Computed values

Mg₃Lu, thin (111)-oriented layer, about 10 Å thick, with Y for the outermost Lu / DFT (LDA) / electronic DOS in a window of about ±0.2 eV centered on the Fermi energy: 0.765 states/eV per atom
TiTa₃C₃ (space group R3m), point defect Nb_Ta (site 1 of 3), 1 in 12 / DFT-r2SCAN / electronic DOS in a window of about ±0.4 eV centered on the Fermi energy: 0.383 states/eV per atom
ZrCuSi2 (space group P4/nmm), (100) surface, 3.7 Å film / DFT-PBEsol / E_surf: 1.92 J m⁻²
Mg2Si (space group Fm-3m), (111) surface, 14.6 Å film / RPBE (remark: doubtful: it includes the strain energy of another functional's geometry) / E_surf: 0.54 J m⁻²
BiSb₃Se₃Te₃ (space group Cm), two-dimensional structure, 1 layer / PBE+D3 (remark: doubtful) / E_vac − E_CBM: 4.90 eV
In₃Ga₂P₄As (space group R3m) / DFT (LDA) / theoretical minimum vertical band gap: 0.207 eV
SiO2 (space group I41/amd), (100) surface, 7.0 Å film / HSE06@PBE / E_vac − E_CBM: 2.09 eV [observed: SiO2 (amorphous): electron affinity = 0.9 eV (300 K, approximate)]
AuCuSn₂(010) surface (space group Imm2), 10.5 Å film / PBE+D3(BJ) (remark: doubtful: it includes the strain energy of another functional's geometry) / E_surf: 1.37 J m⁻²
Ir3Rh (space group C2/m), (010) surface, 8.1 Å film / DFT-r2SCAN / vacuum work function: 4.82 eV
PbSe (space group Cmcm), two-dimensional structure, 2 layers / HSE06@PBE / theoretical Eg: 1.57 eV [observed: bulk PbSe (phase not stated): band gap = 0.27 eV (300 K, at L point)]
C (space group R3̄m), two-dimensional structure, 3 layers / vdW-DF-cx / cleavage energy Ecl: 0.49 J m⁻²
Ta3NbC4 (space group P4/mmm), neutral C vacancy (next to 6 Ta), 32-atom cell, from the pure elements / PET-OMAD-S (machine-learned potential) / energy of formation: 0.51 eV
Ta₂NbP₃ (space group P6̄2m) / DFT-PBEsol / lowest zone-center optical phonon frequency (negative if imaginary): 143.2 cm^-1
Ga₃PAs₂(010) surface (space group Imm2), 12.0 Å film / DFT-HSE06 / ionization energy: 5.43 eV
NbAs (space group I4₁md) / DFT (LDA) (remark: doubtful: it includes the strain energy of another functional's geometry) / ΔEf: -0.74 eV atom⁻¹
Ge₄Si₃C(112̄0) surface (space group P3m1), 5.6 Å film / DFT-r2SCAN / vacuum work function: 4.85 eV
Zn5S2Se2Te (space group Imm2), (010) surface, 6.0 Å film / DFT-PBEsol (remark: doubtful: the cells may differ in a second way, such as a distortion that only some of them made, so their differences needn't come from the stated change) / E_surf: 0.44 J m⁻²
alpha-Th(110) surface, 7.0 Å film / DFT-r2SCAN / vacuum work function: 3.17 eV [observed: Th (Fm-3m): work function = 3.5 eV (photoelectric)]
hcp Ti / DFT-PBEsol / atomic volume: 16.6 A^3/atom [observed: volume = 17.66 Å³/atom (diffraction)]
HfTi3C2N2 (space group Pm), Zr substituting for Ti (site 3 of 3), 1 in 12 / DFT-r2SCAN / electronic DOS in a window of about ±0.4 eV centered on the Fermi energy: 0.295 states/eV per atom
InP(110) surface, 12.5 Å film / PBE+D3(BJ) / E_vac − E_CBM: 4.06 eV [observed: electron affinity = 4.38 eV (single crystal, (110) face, photoelectric threshold minus gap)]
Zr5HfCN5 (space group P3m1), S substituting for N (site 1 of 5), 1 in 15 / DFT-PBEsol / lattice parameter along the a axis: 3.253 Å / lattice parameter c: 15.95 Å / mean dopant–neighbour distance over the 6 closest atoms: 2.491 Å / relative change in mean atomic volume: 2.548 %
Hf₃Se₅S, two-dimensional structure / optB88-vdW / E_vac − E_CBM: 5.10 eV
GaAlN₂ (space group P4/mmm) / PET-MAD-S 1.6 (machine-learned potential) / ΔEf: -0.82 eV atom⁻¹
Mg₂VBr₆ (space group P3̄1m), point defect Cd_Mg, 1 in 6 / DFT-r2SCAN (remark: doubtful: it includes the strain energy of another functional's geometry) / ΔE_sub: 2.06 eV
Ti₂PtAu (space group P4/mmm) / DFT (LDA) / electronic DOS in a window of about ±0.4 eV centered on the Fermi energy: 1.107 states/eV per atom
LiSn (space group P2/m), (110) surface, 10.8 Å film / DFT-PBE / E_surf: 0.43 J m⁻²
Sc₉B₃In₂Sn (space group P3̄m1) / DFT-PBEsol / ΔEf: -0.49 eV atom⁻¹
BN(110) surface (space group F4̄3m), 9.0 Å film / PET-MAD-S 1.6 (machine-learned potential) / E_surf: 2.90 J m⁻²
BaScGeSi, thin (010)-oriented layer, about 8 Å thick (on the ordered crystal's own axes) / DFT-PBE / lattice parameter along the a axis: 3.868 Å / lattice constant b: 13.18 Å / mean nearest-neighbour distance: 2.753 Å / thickness excluding van der Waals radii: 6.927 Å
ZrPtSi (space group F-43m) / DFT-PBEsol / theoretical maximum gap around the Fermi energy: 1.296 eV / theoretical ε(lowest unoccupied) − ε(highest occupied): 1.296 eV
La₂Pt₄Ga₃Al₃ (space group P6/mmm) / revTPSS / theoretical Eg: 0.00 eV